Calculated properties

TaFe (Pm-3m) (magnetic configuration: parallel) was studied in r²SCAN, where its net magnetization equals 0.47 μB/atom. Within LDA+U, Cu2SnSiH12 (P-1) is found to have an electronic density of states near the Fermi level (within about 0.4 eV) of 0.116 states/eV per atom. MgCd4O5 (I4/m) was studied in MACE-MPA-0 (machine-learned potential), where its lowest ω_opt(Γ) (< 0 if imaginary) equals 81.34 cm⁻¹. CCl3F3Si (C2/m) was studied in r²SCAN+D3(BJ), where its cell length a equals 11.70 Å, its b lattice parameter equals 9.243 Å, its c-axis lattice parameter equals 6.139 Å, its ρ_calc equals 2.039 g/cm³, its mean NN distance equals 1.670 Å and its angle between the a and c axes of the conventional cell equals 93.10 deg. In experiments on it, a = 11.644, b = 9.383, c = 6.227 Å (single crystal, single-crystal X-ray diffraction, on the paper's own axes). Within HSE12s, Mn5Ir4 (I4/mmm) (remark: not the ground state; doubtful) is found to have a volume of 15.4 Å³ per atom. CsRuO3 (R-3m) was studied in r²SCAN (remark: doubtful: the average over energy may be far from the value at the Fermi level itself, and can even change the other way), where its electronic density of states near the Fermi level (within about 0.2 eV) equals 0.474 states/eV per atom. Within SevenNet-0+D3(BJ) (machine-learned potential), In2TeSe (P3m1) is found to have a volume of 32.3 Å³ per atom. Within TPSS, CuMo7 (P4/mmm) is found to have an electronic density of states near the Fermi level (within about 0.2 eV) of 0.868 states/eV per atom.